First-principles data

optB88-vdW gives monoclinic In₂TlRbI₄ [P2/m] a volume of 45.0 Å^3/atom. GGA-PBEsol gives tetragonal Nb₂TiB₂(100) [P4/mbm] (slab thickness = 12.2 Å) a specific surface energy of 3.38 J/m^2. GGA-PBEsol gives tetragonal ordered SnZr₀.₅Ti₀.₅O₃ [I4mm] (remark: doubtful: the cell and its end members may not have kept one structure) an excess enthalpy over a mechanical mixture of P4mm SnTiO₃ and P4mm SnZrO₃ of 7.415 meV per atom. In experiments on CaZrO3 (Pm-3m), the volume is 12.99 Å³/atom (diffraction). HSE06 predicts that CaZrO3 [R-3] has a volume of 13.6 Å^3/atom. r²SCAN gives hexagonal Al₁₀Mn₃ [P6₃/mmc] a DOS within ~0.4 eV of EF of 0.386 states/eV per atom, a spin polarisation near the Fermi level of -14.18 % and a highest spin moment of any atom of 2.086 μB. r²SCAN predicts that hexagonal MoY₆Sb₂(101̄0) [P6̄2m] (slab thickness = 14.0 Å) has a computed band gap Eg of 0.00 eV. When TiCaO3 (Pnma) is measured, the volume is 11.18 Å³/atom (298 K, diffraction). r²SCAN+rVV10 predicts that rhombohedral TiCaO₃ [R3̄] has a volume of 12.0 Å^3/atom. HISS+SOC predicts that trigonal VPbAsO₆ [P312] has a computed band gap Eg of 2.00 eV. AM05 predicts that a neutral Sb vacancy defect (site 3 of 3) in monoclinic ordered InP₀.₃₇₅As₀.₂₅Sb₀.₃₇₅ [Cm] (48-atom cell, μi = μi(pure element)) (remark: doubtful: it includes the strain energy of another functional's geometry) has a formation energy E_f of 1.53 eV. r²SCAN gives hexagonal CoRu₇(112̄0) [P6̄m2] (slab thickness = 5.4 Å) (remark: doubtful) a WF of 4.48 eV. r²SCAN+D3(BJ) gives the (010) surface of InAl2NAs2 [Cm] (5.6 Å film) a specific surface energy of 0.89 J/m^2. optB88-vdW gives tetragonal Cu₂BaSb₂ [P4/nmm] a DOS within ~0.4 eV of EF of 0.317 states/eV per atom. In the lab, undoped CdGeAs2 (I-42d) shows a band gap of 0.53 eV. HSE06 gives a W-on-Ge substitution in chalcopyrite CdGeAs₂ [I4̄2d] (1 out of 8) a computed widest band gap in the vicinity of the Fermi level of 0.230 eV, a computed HOMO-LUMO gap of 0.230 eV, a total spin magnetic moment of the cell of 2 μB and a highest spin moment of any atom of 1.336 μB. GGA-PBEsol predicts that β2-ThNa₂F₆(101̄0) (slab thickness = 15.6 Å) has an IP of 7.85 eV. r²SCAN gives a neutral Cu vacancy defect (site 2 of 3) in tetragonal Cu₄Sr₂GeP₃ [P4̄m2] (40-atom host supercell) an average outward movement of the atoms coordinating the defect site of 0.049 Å and a maximum displacement of a host atom from its unrelaxed position of 0.104 Å. PET-OMAD-S (machine-learned potential) predicts that tetragonal Mg₄Ca₈Sr [I4/mmm] has a formation energy of -0.02 eV per atom. TASK predicts that monoclinic Pt₂Hf₃Se₁₀ [C2/m] has a computed band gap Eg of 1.05 eV. r²SCAN gives a neutral Sr vacancy defect (site 1 of 2) in trigonal GaFe₂Sr₃O₉ [P3̄m1] (45-atom host supercell) a DOS within ~0.4 eV of EF of 0.234 states/eV per atom and a highest spin moment of any atom of 2.735 μB. As measured, undoped Ga2ZnSe4 (defect chalcopyrite, I-4) has a band gap of 2.2 eV (298 K, approximate). HSE06 predicts that a Cu-on-Zn substitution in defect chalcopyrite Ga₂ZnSe₄ (1 out of 5) has a computed widest band gap in the vicinity of the Fermi level of 2.274 eV and a computed HOMO-LUMO gap of 0.000 eV. r²SCAN predicts that rhombohedral ordered Ga₀.₅Al₀.₅Bi(112̄0) [R3m] (slab thickness = 9.0 Å) has a specific surface energy of 0.43 J/m^2. r²SCAN predicts that tetragonal Pd₂RhV₂(110) [I4/mmm] (slab thickness = 3.8 Å) has a mean nearest-neighbor separation of 2.483 Å, a slab thickness between the outermost nuclei of 2.837 Å and a minimum interatomic distance of 2.422 Å. HLE17 predicts that NbIrCuAl [F-43m] (remark: doubtful: the gap is so narrow that the bands may be inverted) has a directional harmonic mean hole mass ⟨1/mh*⟩⁻¹ of 0.982 m₀. TM gives tetragonal AlPt₃ [P4/mbm] a DOS within ~0.4 eV of EF of 0.528 states/eV per atom. SevenNet-0 (machine-learned potential) gives a neutral P antisite on the Ga site (site 5 of 6) in rhombohedral AlGa₆P₆As [R3m] (42-atom cell, μi = μi(pure element)) a formation energy E_f of 1.31 eV. HSE06 predicts that a Pt-on-Pd substitution in trigonal PdTiTe₄ [P3̄m1] (1 out of 4) has a DOS within ~0.4 eV of EF of 0.390 states/eV per atom. PET-OMat-S (machine-learned potential) gives tetragonal ordered Hf₀.₅Zr₀.₅IrSb [P4̄2m] a volume of 21.8 Å^3/atom. r²SCAN+SOC gives a Ta-on-Nb substitution in D022 Pd₃Nb [I4/mmm] (1 out of 9) a DOS within ~0.4 eV of EF of 0.464 states/eV per atom. PET-MAD-S 1.6 (machine-learned potential) gives orthorhombic SnAuPd₄As₂ [Immm] a shear modulus (VRH average) of 25.14 GPa, a Young's modulus E in the Hill approximation of 70.51 GPa, a highest Γ-point phonon frequency of the simulation cell of 202.1 cm-1, a ν_VRH of 0.403, a vL (polycrystal) of 3.792 km/s and a S-wave velocity of the polycrystalline material of 1.532 km/s. GGA-PBEsol gives a neutral H interstitial in Ga5AlSb6 [Pmm2] (24-atom cell) a computed HOMO-LUMO gap of 0.000 eV. HISS gives tetragonal AlPtCoIr(110) [P4mm] (slab thickness = 3.9 Å) (remark: doubtful: it includes the strain energy of another functional's geometry) a specific surface energy of 2.22 J/m^2. SCAN predicts that monoclinic ordered Ga₀.₄Al₀.₆P [Cm] (remark: doubtful: it includes the strain energy of another functional's geometry) has a formation energy of -0.63 eV per atom. r²SCAN predicts that a Cd-on-In substitution in tetragonal Sn₃In [I4/mmm] (1 out of 9) has a substitutional energy of 0.14 eV.